DFT results

r²SCAN0 gives vacancy-ordered double perovskite rubidium hafnium chloride in Fm-3m a formation energy per atom of -2.3 eV/atom.
GGA-PBE predicts that K3TaSe4 in P-43m has a formation energy per atom of -1.1 eV/atom.
r²SCAN+rVV10 gives Gd3MgAu4 in Im-3m a formation energy per atom of -0.7 eV/atom.
rev-vdW-DF2 predicts that AuBrF in C2/m has a formation energy per atom of -0.5 eV/atom.
r²SCAN gives quadruple perovskite SrCu3Fe4O12 in Im-3 a largest site-resolved magnetic moment of 3.16 Bohr magnetons, a magnetization of 0.79 T, an absolute spin polarisation at the Fermi level of 77 % and an E(lowest non-FM order) − E(FM) of 29 meV per magnetic atom.
In the lab, CuFeS2 (I-42d) shows a Néel temperature of 550 °C (chalcopyrite). r²SCAN linear response, Monte Carlo predicts that copper iron sulfide in I-42d has a Néel temperature from linear-response theory of 718 K.
GGA-PBE gives ThCo2B2 in I4/mmm a ρ_calc of 9.73 g/cm3, a formation energy with respect to competing phases of -47 meV/atom, a cohesion energy of 6.31 eV/atom and a density of states at the Fermi energy of 0.36 per eV per atom.
r²SCAN gives SrLaH6 in R-3m a V/N of 11 A^3/atom.
r²SCAN predicts that Gd2Au2Sn in P4_2/mnm has an incompressibility of 81 GPa.
r²SCAN gives Na2Co3S6 in P-31m a formation energy per atom of -0.7 eV/atom.
r²SCAN gives MnFePt2 in P4/mmm an incompressibility of 194 GPa.
r²SCAN+rVV10 predicts that mercury(II) bromide iodide in Cm has a ρ_calc of 6.31 g/cm3, a formation energy with respect to competing phases of 11 meV/atom and a cohesion energy of 1.65 eV/atom.
r²SCANh gives Na6Ni3Sn7O20 in P-1 a V/N of 13 A^3/atom.
GGA-PBEsol predicts that BaGaGe5 in C2 has a ρ_calc of 5.53 g/cm3 and a density of states at the Fermi energy of 0.22 per eV per atom.
GGA-PBE predicts that nickel monophosphide in P6_3/mmc has a ρ_calc of 5.91 g/cm3, a formation energy with respect to competing phases of 68 meV/atom, a cohesion energy of 4.52 eV/atom and a density of states at the Fermi energy of 0.42 per eV per atom.
r²SCAN+U+rVV10 predicts that Rb2CrVCl6 in C2/m (remark: the magnetic order is undecided) has a largest site-resolved magnetic moment of 3.41 Bohr magnetons, a magnetization of 0.00 T and an E(lowest non-FM order) − E(FM) of -80 meV per magnetic atom.
HSE06 predicts that lithium cobalt oxide in Fd-3m has a magnetization M of 0.0 μ_B/atom.
r²SCAN gives TiPt in Pnma a magnetization M of 0.0 μ_B/atom.
HSE06 gives Pt2InSbS2 in P2_1 a calculated band-gap energy of 0.1 eV.
r²SCAN+rVV10 predicts that double perovskite Cs2LiGdCl6 (remark: the magnetic order is undecided) has a magnetization M of 0.7 μ_B/atom.
In the lab, IrSi3P3 (Cm) shows a smallest direct gap of 1.8 eV (powder, diffuse reflectance). HSE06 gives IrSi3P3 in R3m a calculated band-gap energy of 1.4 eV.
r²SCAN+D3 predicts that IrSI in F-43m has a formation energy per atom of -0.3 eV/atom.
r²SCAN+U predicts that CsNi2F6 in Imma has a largest site-resolved magnetic moment of 2.21 Bohr magnetons and a magnetization of 0.43 T.
GGA-PBE predicts that cubic double perovskite Sr2CrMoO6 has a largest site-resolved magnetic moment of 2.00 Bohr magnetons, a magnetization of 0.19 T, an absolute spin polarisation at the Fermi level of 100 % and an E(lowest non-FM order) − E(FM) of 176 meV per magnetic atom.
r²SCAN predicts that La2Pt3Zn in P6_3/mmc has a ρ_calc of 12.94 g/cm3, a formation energy with respect to competing phases of 65 meV/atom, a cohesion energy of 5.44 eV/atom and a density of states at the Fermi energy of 0.45 per eV per atom.
r²SCAN+rVV10 predicts that CaInBr3 in Cmcm has a formation energy per atom of -1.7 eV/atom.
r²SCAN gives Lu2AlBi3 in P63/mcm a magnetization M of 0.0 μ_B/atom.
r²SCAN+rVV10 predicts that SrEuSe2 in R-3m (remark: the magnetic order is undecided) has a magnetization M of 1.8 μ_B/atom.
rev-vdW-DF2 gives lithium cyanide in P4/nmm a calculated direct band gap of 4.74 eV.
r²SCAN gives Rb2K2O(O2) in Cmmm a ρ_calc of 2.68 g/cm3, a formation energy with respect to competing phases of 59 meV/atom and a cohesion energy of 2.76 eV/atom.
r²SCAN gives Tm6InPb in Fm-3m (remark: 4f moments left out) a magnetization M of 0.5 μ_B/atom.
r²SCAN gives Bi2CoRhO6 in C2/m a calculated direct band gap of 0.66 eV.